Q: What does DFT (r2SCAN) give for eta-AuSn4 [Ccce]?
A: The D_calc is 8.76 g/cm³, the E_hull (compound itself excluded from the hull) is 85 meV atom⁻¹, the E_coh per atom is 3.27 eV atom⁻¹ and the N(EF) is 0.43 per eV per atom.
Experiment gives AuSn4 (η, PtSn4 type, Aea2) a density of 9.2 g/cm³.

Task: estimate the DFT (r2SCAN) result for Rb3Y18Sn4Se17 [C2/m].
Answer: bulk modulus B 59 GPa

Task: estimate the DFT (r2SCAN) result for NbP [I41md].
Answer: theoretical band gap 0.0 eV
As measured, NbP (I41md) has a band gap of 0 eV (a metal, no gap).

Q: What does DFT (r2SCAN) give for VMnP [Pnma]?
A: The net spin moment is 0.0 Bohr magnetons per atom.

Task: estimate the r2SCAN+U result for MoO3Y [Pnma].
Answer: bulk modulus B 186 GPa

Q: What does r2SCAN+rVV10 give for NdCuBi2 [P4/nmm] (remark: 4f levels left out)?
A: The theoretical band gap is 0.0 eV.

Q: What does B3LYP give for Cu12SnSi5O18 [P1]?
A: The theoretical band gap is 2.4 eV.

Q: What does the study of adsorption in BEEF-vdW (on RPBE's structures) give for an AlCo2Ge2(0001) slab [P-3m1] (slab: large)?
A: The Bayesian error estimate for the COOH adsorption energy (BEEF-vdW) is 0.25 eV, the Bayesian error estimate for the HCOO adsorption energy (BEEF-vdW) is 0.24 eV and the BEEF-vdW error estimate for the adsorption energy of COOH relative to that of HCOO is 0.19 eV.

Q: What does DFT (r2SCAN) give for Ir7Ta [P4/mmm]?
A: The bulk modulus B is 360 GPa.

Task: estimate the DFT (r2SCAN) result for the (10-12) surface of Ta4GeC3 [P63/mmc].
Answer: surface energy per unit area 2.1 J/m^2

Q: What does hybrid DFT (HSE06) give for O28Ta3TcThY11 [P1]?
A: The theoretical band gap is 3.7 eV.

Task: estimate the DFT (r2SCAN) result for K4Pd3Se2 [P-3m1].
Answer: bulk modulus B 27 GPa

Q: What does r2SCAN+rVV10 give for S5Sn4Sr [I4/m]?
A: The net spin moment is 0.0 Bohr magnetons per atom.

Task: estimate the DFT (r2SCAN) result for a CaCo2La2O8Th(001) slab [P4/mmm] (remark: may be polar).
Answer: surface energy per unit area 1.9 J/m^2

Task: estimate the r2SCAN, against HSE06's band edges result for interstitial F in calcium-ferrite-type CaGa2O4 [Pnma].
Answer: donor level below the CBM 2.60 eV, energy of the defect's acceptor level (E_VBM = 0) 2.48 eV and ionisation energy of the defect's deepest level with respect to the closer band edge 2.48 eV

Task: estimate the DFT (r2SCAN) result for GaHgO2 [C2/m].
Answer: D_calc 9.26 g/cm³, E_hull (compound itself excluded from the hull) 20 meV atom⁻¹ and E_coh per atom 3.63 eV atom⁻¹

Task: estimate the DFT (r2SCAN) result for SZn [Pa-3].
Answer: bulk modulus B 74 GPa
Measurements on SZn (sphalerite, F-43m) find a bulk modulus of 76.5 GPa.

Q: What does DFT (r2SCAN) give for F3Ga [R-3c] (spin-restricted)?
A: The mean atomic volume is 12 Å³ per atom.
In the lab, F3Ga (R-3c) shows a volume of 11.77 Å³/atom (293 K, diffraction).

Task: estimate the hybrid DFT (HSE06) result for AlO3Sc [P63cm].
Answer: theoretical band gap 6.4 eV

Q: What does DFT (r2SCAN) give for BaSe5Ta8 [Cmmm]?
A: The ΔEf is -0.7 eV atom⁻¹.

Q: What does hybrid DFT (HSE06) give for GeScTe3 [R-3]?
A: The theoretical smallest direct gap is 1.56 eV and the theoretical Eg^SOC is 0.83 eV.

Q: What does r2SCAN+rVV10 give for K2O3Os [Immm]?
A: The maximum local magnetic moment is 0.64 Bohr magnetons, the volume magnetization μ0M is 0.00 T and the FM stabilisation energy against the most favourable competing order is -45 meV per magnetic atom.

Task: estimate the hybrid DFT (HSE06) result for B25C6N25 [P1].
Answer: ΔEf -1.2 eV atom⁻¹

Q: What does r2SCAN+rVV10 give for ScAl7N8 [Cm]?
A: The net spin moment is 0.0 Bohr magnetons per atom.

Task: estimate the hybrid DFT (HSE06) result for CdH6N2O6P2 [P-3].
Answer: theoretical smallest direct gap 6.04 eV

Q: What does DFT (r2SCAN) give for an IO6Zn3(12-32) slab [R3] (remark: perhaps lowered by a distortion)?
A: The surface energy per unit area is 0.7 J/m^2.

Q: What does DFT (r2SCAN) give for Al6CdGa3Hg3Ir8Pt3 [Pmm2]?
A: The ΔEf is -0.7 eV atom⁻¹.

Task: estimate the DFT (r2SCAN) result for a Heusler AlPd2Zr(331) slab [Fm-3m].
Answer: surface energy per unit area 1.7 J/m^2

Task: estimate the r2SCAN+D4 result for GaSe27Ta52 [P1].
Answer: bulk modulus B 67 GPa

Task: estimate the DFT (r2SCAN) result for CaN7 [Fmmm] (remark: the magnetic order is undecided).
Answer: net spin moment 0.1 Bohr magnetons per atom

Q: What does DFT (r2SCAN) give for S3Ta2 [P21/m]?
A: The ΔEf is -1.2 eV atom⁻¹.

Q: What does r2SCAN+rVV10 give for a neutral W vacancy in W2SiS6 [P2]?
A: The vacancy-induced Δμ_tot is 0.00 Bohr magnetons.